Q: What does r2SCAN give for PbSiGe2(010) surface [Cm, No. 8] (6.3 Å film)?
A: The electron work function is 4.29 eV.

Q: What does BLYP give for FeMnV2(110) surface [P4/mmm, No. 123] (6.0 Å film) (remark: doubtful)?
A: The electron work function is 3.98 eV.

Task: estimate the PBEsol result for a (001) film of CoO (about 12 Å thick) (remark: not the ground state).
Answer: electron work function 4.41 eV

Q: What does PBE give for AlZnIr4B4(110) surface [C2/m, No. 12] (11.3 Å film)?
A: The electron work function is 4.40 eV.

Measurements on IrTe2 (P-3m1) find a work function of 5.3 eV (single crystal, (001) face, 298 K, photoemission secondary-electron edge).
Task: estimate the PBE result for IrTe2(10-10) surface [P-3m1, No. 164] (10.2 Å film).
Answer: electron work function 4.72 eV

Task: estimate the PBE result for Al5Cu2(010) surface [P-1, No. 2] (11.3 Å film).
Answer: electron work function 4.21 eV

Q: What does PBE give for Mo2Nb(10-10) surface [P-3m1, No. 164] (5.3 Å film) (remark: doubtful: the cells may differ in a second way, such as a distortion that only some of them made, so their differences needn't come from the stated change)?
A: The electron work function is 4.11 eV.

Task: estimate the LDA result for alpha-ThSi2-type LaSi2(100) surface (8.7 Å film).
Answer: electron work function 3.69 eV

Q: What does PBEsol give for AlScAs2(11-20) surface [R-3m, No. 166] (5.7 Å film)?
A: The electron work function is 4.17 eV.

Task: estimate the PBEsol result for a sheet of HfTe3 [P21/m, No. 11] (1 layer).
Answer: electron work function 4.72 eV

As measured, Fe (Im-3m) has a work function of 4.4 eV ((001) face, approximate value).
Q: What does LDA give for Fe(001) surface [Fm-3m, No. 225] (13.6 Å film) (remark: doubtful)?
A: The electron work function is 5.28 eV.

Q: What does LDA give for Y2Ca2CAs2(11-20) surface [P-6m2, No. 187] (6.2 Å film)?
A: The electron work function is 3.70 eV.

Q: What does PBE+D3 give for AlZn(11-20) surface [R-3m, No. 166] (8.6 Å film)?
A: The electron work function is 3.99 eV.

Task: estimate the revPBE result for Ag3Pd(100) surface [I4/mmm, No. 139] (6.2 Å film).
Answer: electron work function 4.21 eV

Task: estimate the PBE result for v_Se (q = 0) in a sheet of SnSSe (36-atom cell).
Answer: electron work function 4.92 eV

In the lab, HfB2 (P6/mmm) shows a work function of 3.6 eV (298 K).
Task: estimate the PBEsol result for hexagonal HfB2(11-20) surface (10.9 Å film).
Answer: electron work function 4.47 eV